{"formula": "beta-tin Si", "sg": "I41/amd", "xc": "SCC-DFTB (tight binding)", "bulk modulus [GPa]": 147, "measured": "Si (diamond, Fd-3m): bulk modulus = 97.88 GPa"}
{"formula": "O3-NaScO2", "sg": "R-3m", "case": "+3% biaxial strain in the (0001) plane", "xc": "CHGNet 0.3.0 (machine-learned potential)", "energy relative to the unstrained cell [meV/atom]": 14.65, "mean in-plane stress, positive in tension [GPa]": 6.248}
{"formula": "rhombohedral Al4C3", "sg": "R-3m", "case": "+0.8% biaxial strain in the (0001) plane", "xc": "PET-OMat-S (machine-learned potential)", "energy relative to the unstrained cell [meV/atom]": 1.859, "mean in-plane stress, positive in tension [GPa]": 3.163}
{"formula": "Mg3Zn5O8 (magnesium zinc oxide)", "sg": "Imm2", "case": "+1.5% biaxial strain in the (010) plane, other dimensions held", "xc": "CHGNet 0.3.0+D3(BJ) (machine-learned potential)", "energy relative to the unstrained cell [meV/atom]": 4.392, "mean in-plane stress, positive in tension [GPa]": 3.662}
{"formula": "NbSSe", "case": "nanosheet, -1.5% biaxial strain in its plane", "xc": "GGA-PBEsol", "calculated band gap [eV]": 0.00}
{"formula": "InGaTeSe", "sg": "P2/m", "case": "at 3 GPa", "xc": "r2SCAN meta-GGA", "longest distance from Se to its first shell of neighbours [Å]": 2.978, "change in volume [%]": -5.846}
{"formula": "cubic GaN", "xc": "r²SCAN+D3(BJ)", "volume [Å³ per atom]": 11.6, "measured": "GaN (P63mc): volume = 11.52 Å³/atom (diffraction)"}
{"formula": "MnFeSe2 (manganese iron selenide)", "sg": "P-3m1", "case": "-1.6% uniaxial strain along [0001]", "xc": "PET-OMat-S (machine-learned potential)", "volume [Å³ per atom]": 16.1}